Calculated properties

compound & symmetry & case & theory & workfunction [eV] & expt. \\
\hline
tetragonal Sr2Ni4InSb3 & P-4m2, No. 115 & (0 0 1) surface, terminated by a half layer of Sr over Sb & r²SCAN & 2.34 & - \\
CaIrZn3 & P4/nmm & (001) surface, ending in Ir over 4 Zn & r²SCAN & 4.19 & - \\
monoclinic Y4Co2InGe4 & C2/m, No. 12 & (0 1 0) surface, terminated by Y4Co2InGe4 over Y4Co2InGe4 & r²SCAN & 3.95 & - \\
orthorhombic GdRu2Al10 & Cmcm, No. 63 & (0 0 1) surface, terminated by GdAl4 over Al & r²SCAN & 4.18 & - \\
hexagonal YMgAg & P-62m, No. 189 & (10-10) surface, terminated by Mg over YMgAg & r²SCAN & 3.46 & - \\
NbCoB2 & Pnma & (100) surface, ending in 0.5 Co (out of 2 Co) over Nb, B, B, B, B, Nb, 2 Co and Nb & r²SCAN & 4.25 & - \\
monoclinic Zr2NiP & P21/m, No. 11 & (1 0 -1) surface, terminated by NiP over 2 Zr & r²SCAN & 4.09 & - \\
ZrW2 & Fd-3m & (110) surface, ending in W over ZrW & r²SCAN & 3.64 & - \\
rhombohedral YZrAs2 & R-3m, No. 166 & (0001) surface, terminated by a half layer of Y over As & r²SCAN & 2.66 & - \\
6H-SrIrO3 & C2/c & (110) surface, ending in half a plane of O over Ir (out of SrIr) and SrIr & r²SCAN & 4.45 & SrIrO3 (orthorhombic perovskite, Pnma): work function = 5.3 eV (film, XPS secondary electron cut-off) \\
orthorhombic SrAuAl2 & Cmcm, No. 63 & (0 0 1) surface, terminated by Al over SrAu & r²SCAN & 3.89 & - \\
cubic MgHfRhIr & F-43m, No. 216 & (1 1 1) surface, terminated by Rh over Hf & r²SCAN & 4.29 & - \\